We ran r2SCAN+rVV10 on dihafnium nitride (Hf2N) (#58) (NSP calculation) and found that its formation energy is -1.41 eV per atom. We ran DFT-r2SCAN on D019 Ni3Sn and found that its formation energy is -0.13 eV per atom. Measurements on it find a formation enthalpy of -93.8 kJ/mol. We ran DFT-HSE06 on Bi16HfO19(SO3)7 (#1) and found that its formation energy is -1.27 eV per atom. When Cu2CdSnSe3S (#8) is calculated with DFT-HSE06, the formation energy is -0.51 eV per atom. When Ra2Mg17 (#166) is calculated with DFT-r2SCAN, the formation energy is -0.04 eV per atom. When Mn3O2(BO3) (#55) is calculated with r2SCAN+U, the formation energy is -2.24 eV per atom. When Y3IrO6 (#148) is calculated with r2SCANh, the formation energy is -3.08 eV per atom. When SrMo2O4(AsO4)2 (#14) is calculated with DFT-HSE06, the formation energy is -1.83 eV per atom. We ran DFT-PBEsol on Dy4Cd (#139) and found that its formation energy is -0.13 eV per atom. We ran DFT-r2SCAN on GdCd2Sn (#139) and found that its formation energy is -0.18 eV per atom. We ran r2SCAN+rVV10 on aluminum monosulfide (AlS) (#194) and found that its formation energy is -1.01 eV per atom. We ran r2SCAN+rVV10 on ZnSnSbP (Cc) and found that its formation energy is -0.15 eV per atom. We ran r2SCAN+rVV10 on LiGe3SbTe5 (#160) and found that its formation energy is -0.22 eV per atom. When Sr2CuGeSi2 (Fmmm) is calculated with DFT-r2SCAN, the formation energy is -0.57 eV per atom. When chalcopyrite MgSnAs2 is calculated with DFT-r2SCAN, the formation energy is -0.42 eV per atom. When LaZn3As3 (#62) is calculated with r2SCAN+rVV10, the formation energy is -0.71 eV per atom. We ran r2SCAN+rVV10 on Ni2Ir (Cmcm) and found that its formation energy is 0.04 eV per atom. We ran DFT-HSE06 on Bi4Si5CO18 (#6) and found that its formation energy is -2.10 eV per atom. We ran r2SCAN+U on Cu2MoO4 (#70) and found that its formation energy is -1.27 eV per atom. We ran DFT-r2SCAN on Zr3Ga (P42/n) and found that its formation energy is -0.36 eV per atom. When AgAu7 (#225) is calculated with r2SCAN+rVV10, the formation energy is -0.03 eV per atom. We ran DFT-HSE06 on sodium orthotitanate (Na4TiO4) (#2) and found that its formation energy is -2.18 eV per atom. We ran r2SCAN+rVV10 on TiRhCu2 (#139) and found that its formation energy is -0.41 eV per atom. We ran DFT-r2SCAN on TiP-type zirconium monoarsenide and found that its formation energy is -1.33 eV per atom. We ran DFT-HSE06 on Cd2Zn2TeSe3 (#5) and found that its formation energy is -0.75 eV per atom. We ran r2SCAN+rVV10 on AgBiMo2O8 (#12) and found that its formation energy is -1.78 eV per atom. We ran DFT-HSE06 on La2CrO6 (#15) and found that its formation energy is -2.75 eV per atom. We ran DFT-r2SCAN on Sc7W12MoO48 (#1) and found that its formation energy is -2.71 eV per atom. When AuCu3-type ScIn3 is calculated with DFT (LDA), the formation energy is -0.40 eV per atom. When CsTlSe (#129) is calculated with r2SCAN+rVV10, the formation energy is -0.87 eV per atom. We ran DFT-r2SCAN on Y2Cu5Al5 (#47) and found that its formation energy is -0.48 eV per atom. When Li7Ba2 (#12) (NSP calculation) is calculated with r2SCAN+rVV10, the formation energy is 0.02 eV per atom.